Simulation summary

ZrS in P4/nmm, +2% (100) biaxial strain, out-of-plane dimension fixed / LDA (VWN) / electronic density of states near the Fermi level (within about 0.2 eV): 0.669 states/eV per atom / average vF: 4.973 10⁵ m/s
zinc-blende SnGe, at a pressure of 4 GPa / DFT (PBEsol) / bulk modulus B: 72 GPa
beta-Ga2O3 in C2/m, +2% biaxial strain in the (100) plane / GFN1-xTB (tight binding) / volume: 11.4 Å³ per atom [measured: unstrained Ga2O3 (C2/m): volume 10.44 Å³/atom (273 K, diffraction)]
Pd in Cmcm / SevenNet-l3i5 (machine-learned potential) / total energy with respect to the I4/mmm structure: 94.17 meV per atom
Ti4HfSe10 in P-3m1, -3.6% (0001) biaxial strain, out-of-plane dimension fixed / PBE+D3(BJ) / electronic density of states near the Fermi level (within about 0.4 eV): 0.322 states/eV per atom / strain energy per atom: 26.37 meV per atom / mean biaxial stress (tension positive): -5.725 GPa
PdNaKH4 in I-4m2 / PET-OMAD-S (machine-learned potential) / frequency of the lowest Γ-point optical mode (negative values denote imaginary frequencies): 87.12 cm-1
HfNbGe2Si2 in C2 / DFT (PBE) / ⟨d⟩ from the Nb site to its 10 NNs: 2.817 Å
Ba3Sr3Mn2N6 in P-6, +3% biaxial strain in the (0001) plane / DFT (PBEsol) / a-axis lattice constant: 8.150 Å / c-axis lattice parameter: 5.211 Å / crystallographic density Dx: 4.812 g cm⁻³ / average nearest-neighbor distance: 2.124 Å / d_min(Mn–first shell): 1.699 Å / maximum distance from Mn to its first-shell neighbors: 1.722 Å
Sb2S3 in C2/m, uniaxial [100] strain of -3% / revPBE+D3(BJ) / strain energy per atom: 2.843 meV per atom / uniaxial stress σ (positive in tension): -1.413 GPa
PbCaCl4 in P4/nmm / rev-vdW-DF2 / crystallographic density Dx: 4.088 g cm⁻³ / average nearest-neighbor distance: 2.793 Å / a-axis lattice constant: 5.406 Å / c-axis lattice parameter: 10.81 Å / ⟨d⟩ from the Pb site to its 5 NNs: 2.815 Å
Cu2RhPt in R3m / SevenNet-l3i5 (machine-learned potential) (remark: without LO-TO splitting) / maximum zone-center phonon frequency (no LO-TO splitting): 242 cm-1
CuP2BiSe6 in P-31c / PBE+D3(BJ) / a-axis lattice constant: 6.521 Å / c-axis lattice parameter: 12.93 Å / crystallographic density Dx: 5.640 g cm⁻³ / average nearest-neighbor distance: 2.333 Å / d_min(P–first shell): 2.214 Å / maximum distance from P to its first-shell neighbors: 2.268 Å [measured: a = 6.541, c = 13.263 Å (293 K, diffraction)]
SnGe6Pb in P3m1 / DFT (LDA) / ΔEf: 0.12 eV atom⁻¹
Al3In3N4P2 in P3m1 / PET-OMAD-S (machine-learned potential) / bulk modulus B: 115 GPa
TaLaO4 in P-4m2 / DFT (LDA) / ΔEf: -3.27 eV atom⁻¹
AlGaN2O8 in C2 / DFT (PBE) / Hill-averaged shear modulus GH: 31.83 GPa / E_Hill: 77.33 GPa
Mo2W3 in C2/m, +1% biaxial strain parallel to (010) / PET-OMAD-S (machine-learned potential) / volume: 15.7 Å³ per atom
SnWCoBaO6 in F-43m / DFT (PBEsol) / ΔEf: -1.90 eV atom⁻¹
SrSc2HfO6 in Imm2 / DFT (PBEsol) / electron effective mass m*: 1.32 m0
Pd2GeSi in Pmc21 / PET-OMat-S (machine-learned potential) / bulk modulus B: 133 GPa
MoWO4 in P-6m2, uniaxial [1-100] strain of +1% / PBE+D3(BJ) (remark: without LO-TO splitting) / maximum zone-center phonon frequency (no LO-TO splitting): 717 cm-1
NaLiTe2 in P63/mmc, -1.5% biaxial strain in the (0001) plane / DFT (PBE) (remark: doubtful) / electronic density of states near the Fermi level (within about 0.2 eV): 0.110 states/eV per atom
GaB3N2As2 in Amm2, keeping the GaB3N2P2 lattice / DFT (PBEsol) / electronic density of states near the Fermi level (within about 0.2 eV): 0.083 states/eV per atom
HgSe in Cmcm / DFT (LDA) / electronic density of states near the Fermi level (within about 0.2 eV): 0.502 states/eV per atom / average vF: 5.821 10⁵ m/s